First-principles data

| Formula | Space group | measured | Method | Volume per atom [Å³/atom] |
|---|---|---|---|---|
| ordered Mg0.2Zn0.8S | #44 | - | r²SCAN+rVV10 | 19.9 |
| ZnAlF5 | #15 | - | DFT (r2SCAN) | 11.3 |
| La4O4TeSe | #65 | - | r²SCAN+rVV10 | 21.3 |
| PdPt2P6 | #14 | - | r²SCAN+rVV10 | 15.6 |
| LiAg6Au | #225 | - | DFT (r2SCAN) | 17.0 |
| LiSm3SnSe3S4 | #173 | - | DFT (r2SCAN) | 23.1 |
| WAl2 | #181 | - | DFT (r2SCAN) | 15.2 |
| cesium manganate | #62 | volume 20.99 Å³/atom (diffraction) | r²SCAN+U | 21.1 |